[DFT-LDA] tungsten oxide WO3 [No. 113], +2% biaxial strain in the (001) plane: CBM effective mass = 0.46 m_e [observed: unstrained WO3 (P21/c): electron mass 0.9 m_e (298 K, approximate value)]
[GGA-PBE] Ru [No. 229] (remark: doubtful: it includes the strain energy of another functional's geometry): E − E_fcc = 517.8 meV atom⁻¹
[PET-OMat-S (machine-learned potential)] barium lanthanum silver oxide Ba2LaAg3O7 [No. 47] (remark: without LO-TO splitting): highest-frequency Γ mode without LO–TO splitting = 616 1/cm
[GGA-PBE] indium aluminum oxide InAlO3 [No. 9], +1.5% uniaxial strain along [010]: CBM effective mass = 0.38 m_e
[vdW-DF2] strontium titanium lead oxide Sr2TiPbO6 [No. 87] (remark: doubtful): mh* (harmonic average over directions) = 2.525 m_e
[BLYP] hafnium tungsten vanadium oxide Hf2WVO8 [No. 65], +2% biaxial strain in the (100) plane: magnetization M = 0.25 μ_B/atom
[SCAN] ruthenium cobalt nickel silicide RuCoNi2Si8 [No. 10]: near-Fermi-level density of states (DOS, window half-width ≈ 0.4 eV) = 0.271 states/eV per atom
[GGA-PBE] Ag2TaSbO6 [No. 148], +5.4% shear strain between [1-100] and [0001]: mean nearest-neighbor separation = 2.083 Å, shortest Sb–X distance (X in the first shell) = 1.993 Å, longest Sb–X distance (X = first-shell neighbor) = 2.050 Å
[r²SCAN+rVV10] Pt4GeSi3 [No. 6] (remark: doubtful: it includes the strain energy of another functional's geometry): ΔHf = -0.64 eV per atom
[SevenNet-0 (machine-learned potential)] Pd4GeSi3 [P21/m]: minimum optical phonon frequency ω_min at the Γ point (imaginary modes negative) = 55.45 1/cm
[RPBE] PbAlGeH [No. 156]: ΔHf = 0.20 eV per atom
[GGA-PBE] Na4Cl3Br [No. 139]: lattice parameter a = 5.781 Å, c = 11.53 Å, density ρ = 2.397 g cm⁻³, mean nearest-neighbor separation = 2.851 Å, shortest Cl–X distance (X in the first shell) = 2.795 Å, longest Cl–X distance (X = first-shell neighbor) = 2.892 Å
[r²SCAN] yttrium nickel carbide YNiC2 [No. 38], -3% biaxial strain in the (001) plane: volume per atom = 11.7 Å³ per atom
[optB88-vdW] CaScBiTe2Se2 [No. 10]: mh* (harmonic average over directions) = 0.425 m_e
[r²SCAN] CrMoCSi [No. 160] (remark: doubtful): c = 19.03 Å
[HSE03] Mg2STe [No. 123]: calculated lowest direct bandgap = 1.825 eV
[GGA-PBE] BaNi2PAs [No. 99], no spin: energy with respect to the ferromagnetically initialized state = 5.47 meV per Ni atom
[PBE0+D4] cesium copper bromide CsCu2Br3 [No. 63], -2.4% biaxial strain in the (001) plane: calculated lowest direct bandgap = 4.069 eV [observed: unstrained CsCu2Br3 (Cmcm): optical gap 3.89 eV (powder, photoluminescence excitation peak at room temperature)]
[PBE+U] In2Mn2N3Cl3 [No. 187]: magnetization M = 0.74 μ_B/atom
[GGA-PBEsol] strontium nickel iridium oxide Sr3NiIrO6 [No. 167]: density ρ = 6.961 g cm⁻³, mean nearest-neighbor separation = 2.140 Å, lattice parameter a = 9.472 Å, c = 11.23 Å, average nearest-neighbor distance at the 6-coordinate Ni site = 2.147 Å [observed: a = 9.609, c = 11.168 Å (rhombohedral K4CdCl6-type spin chain, powder, 2 K, hexagonal setting, neutron diffraction)]
[r²SCAN] SnTeO5 [No. 38] (remark: doubtful: it includes the strain energy of another functional's geometry): ΔHf = -1.10 eV per atom
[PET-OMAD-S (machine-learned potential)] tantalum niobium nitride TaNbN2 [No. 156]: volume per atom = 12.8 Å³ per atom
[GGA-PBE] eitelite Na2MgC2O6, at 5 GPa (remark: without LO-TO splitting): highest-frequency Γ mode without LO–TO splitting = 1435 1/cm
[PET-OMAD-S (machine-learned potential)] magnesium copper antimonide Mg3Cu3Sb4 [No. 215]: ΔHf = 0.00 eV per atom